With HSE06, we obtain for alpha-GeSe [Pnma, orthorhombic] a calculated E_g^dir of 0.33 eV. Experiment gives it a smallest direct gap of 1.21 eV (orthorhombic layered, 300 K, photoreflectance). With r²SCAN's bands with HSE06's correction to the gap (with spin-orbit coupling), we obtain for Ga3AlO6 [R3, rhombohedral] (temperature: 300, carriers: electrons, doping: 19) a calculated fundamental gap including spin–orbit effects of 5.22 eV. When Al0.5Ga1.5O3 (alloy, monoclinic beta, C2/m) is measured, the band gap is 5.15 eV (film, XPS energy loss onset). With G0W0 from r²SCAN, we obtain for AlSi3C3N [R3m] a calculated min. direct gap (G0W0, incl. SOC) of 3.77 eV and a calculated G0W0+SOC direct–fundamental gap difference of 1.11 eV. With PBEsol, with HSE06's band energies, we obtain for In2GaAlP4 [I-42m, tetragonal] (carriers: electrons) a share of electron resistivity from LA and TA phonon scattering (nearest 5%) of 5 % and an n-type density-of-states effective mass from HSE06 bands of 0.20 m_e. With r2SCAN, we obtain for BaCaTaN3 [P21, monoclinic] a shear modulus G of 31 GPa and a modulus of elasticity of 83 GPa. With r²SCANh, we obtain for BaPbTi2O6 [P63mc, hexagonal] a total magnetic moment per atom of 0.0 Bohr magnetons per atom. With DD-RSH-CAM with spin-orbit coupling, we obtain for stibioclaudetite (SbAsO3) a calculated bandgap energy of 5.4 eV. Calculations on a 2H beta-CuSCN(10-10) slab with r2SCAN yield a surface energy γ of 0.1 J/m^2. Calculations on Cu2V2O7 [P21/c, monoclinic] with r²SCAN+U yield a volume per atom of 12 Å^3/atom. In the lab, Cu2V2O7 (Fdd2) shows a volume of 12.67 Å³/atom (diffraction). Calculations on KZr2Ni2Bi3 [P-3m1] with r2SCAN yield an incompressibility of 48 GPa. Calculations on Pb3Te2Se [P-3m1] (temperature: 300) with r²SCAN+rVV10 yield a lattice contribution to the c-axis thermal conductivity at room temperature from Boltzmann transport theory at the r2SCAN level of 1.27 W/m-K. With r2SCAN, we obtain for Cd2Sn2Sb3 [R-3m] a transport spin polarisation P_t (negative for minority spin) of 0.00 %, a minimum plasma energy ħω_p over all directions of 2.94 eV, a largest principal plasma frequency of 3.99 eV, an electron mean free path–resistivity product λρ_0 of 24.8 10⁻¹⁶ Ω m², a product of bulk resistivity and mean free path along the most favourable axis of 21.5 10⁻¹⁶ Ω m² and a worst-axis ρλ product of 35.8 10⁻¹⁶ Ω m². With r²SCAN+rVV10, we obtain for In4TeSe2 [Pnnm, orthorhombic] (temperature: 300) a lattice contribution to the c-axis thermal conductivity at room temperature from Boltzmann transport theory at the r2SCAN level of 0.69 W/m-K. Calculations on Zn5(CN2)4(OH)F [Imm2] with r²SCAN+rVV10 yield a total magnetic moment per atom of 0.0 Bohr magnetons per atom. With Boltzmann equation in r²SCAN+rVV10, we obtain for CdZnSb2 [P212121, orthorhombic] (temperature: 300) an isotropic average of the lattice thermal conductivity tensor at room temperature (Boltzmann transport, r2SCAN meta-GGA) of 1.12 W/m-K, a minimum over directions of the lattice thermal conductivity κ_l at room temperature from r2SCAN Boltzmann transport of 0.98 W/m-K, a κ_L,max/κ_L,min at room temperature (r2SCAN, BTE) of 1.25, a mean fractional phonon linewidth at room temperature from r²SCAN Boltzmann transport calculations of 5.38 % and a relative coherence contribution to the lattice thermal conductivity at room temperature (BTE, r2SCAN) of 13.22 %. With r²SCAN+rVV10, we obtain for MgP4 [P21/c, monoclinic] a theoretical density of 2.53 g cm⁻³, a ΔE vs. competing phases of -110 meV atom⁻¹ and an energy of cohesion of 3.61 eV/atom. In the lab, MgP4 (P21/c) shows a density of 2.56 g/cm³ (CdP4 type, powder, directly measured density). Calculations on MgScZr2N4 [P4/mmm, tetragonal] (spin-orbit: if heavy) with r2SCAN yield a lowest principal value of ρ_e-ph at room temperature from r2SCAN with any correction for spin-orbit interaction of 14.33 μΩ cm, a resistivity anisotropy ρ_max/ρ_min (r2SCAN, with any spin-orbit correction) of 1.14, an electrical resistivity due to phonon scattering at 77 K in the Ziman approximation, using r2SCAN with any correction for spin-orbit interaction of 0.85 μΩ cm, a temperature coefficient of the phonon-limited resistivity at room temperature of 0.491 % per K, a r2SCAN Drude scattering time τ of electrons at room temperature, including any SOC correction of 12.6 fs and a plasma energy ħω_p calculated with r2SCAN, including any SOC shift of 4.99 eV. With r2SCAN, we obtain for the (110) surface of Ba2Gd2O5 [P4mm] a surface energy γ of 0.7 J/m^2. Calculations on Ca4Cu5O10 [Cmme, orthorhombic] with r²SCAN+U yield a volume per atom of 12 Å^3/atom. Calculations on Cs3Ba2W2O8(AsO4) [P-1] with r²SCAN0 yield a calculated bandgap energy of 6.3 eV. With r2SCAN, we obtain for a NaRuO2(20-1) slab [C2/m, monoclinic] a surface energy γ of 1.1 J/m^2. Calculations on Mg3H4O [Cmcm, orthorhombic] with r²SCAN+rVV10 yield an incompressibility of 66 GPa. With r²SCAN+U, we obtain for NaYCu2O4 [I4/mmm, tetragonal] an incompressibility of 150 GPa. With perturbation theory (r²SCAN), we obtain for emplectite (BiCuS2) an electronic relative permittivity ε_el provided to AMSET of 12.9.